DFT results

Mo₂NiB₂ (space group Immm) by DFT (r2SCAN) → volume 10 Å³/atom; vs expt.: volume = 10.23 Å³/atom (diffraction)